{"formula": "Cu2FeSnS4 (copper iron tin sulfide)", "sg": "Fmm2, no. 42", "xc": "DFT-r2SCAN", "largest on-site spin moment [Bohr magnetons]": 3.251}
{"formula": "Mn2V2O7 (manganese pyrovanadate)", "sg": "C2/m, no. 12", "experiment": "Mn2V2O7 (alpha, triclinic, P-1): ordered moment 5.19 μB (single crystal, for Mn, 4 K, single-crystal neutron diffraction refinement)", "xc": "r²SCAN+rVV10", "largest on-site spin moment [Bohr magnetons]": 3.829}
{"formula": "CsTiF3", "sg": "Pm-3m, no. 221", "xc": "DFT-PBEsol", "largest on-site spin moment [Bohr magnetons]": 1.650}
{"formula": "K3NdP2O8", "sg": "P21/m, no. 11", "xc": "HSE03", "largest on-site spin moment [Bohr magnetons]": 2.826}
{"formula": "Ge3Si3N8", "sg": "Cc, no. 9", "case": "Bi at the Ge position (site 3 of 3), substituted fraction x = 1/6", "xc": "DFT-r2SCAN", "largest on-site spin moment [Bohr magnetons]": 0.178}
{"formula": "Cs3CoF6", "sg": "Fm-3m, no. 225", "xc": "DFT-PBEsol", "remark": "not the ground state", "largest on-site spin moment [Bohr magnetons]": 3.174}
{"formula": "GaBP2", "sg": "R3m", "case": "neutral P vacancy (next to 3 B and 1 Ga), under +1% of biaxial strain in the (0001) plane ({111} on the underlying cubic axes), 28-atom cell", "xc": "DFT-PBE", "largest on-site spin moment [Bohr magnetons]": 0.095}
{"formula": "YNiO3 (yttrium nickelate)", "sg": "Pnma, no. 62", "experiment": "YNiO3 (monoclinic perovskite, P21/c): ordered moment 0.7 μB (for Ni, Ni4+ site of charge-disproportionated structure)", "xc": "DFT-r2SCAN", "largest on-site spin moment [Bohr magnetons]": 0.963}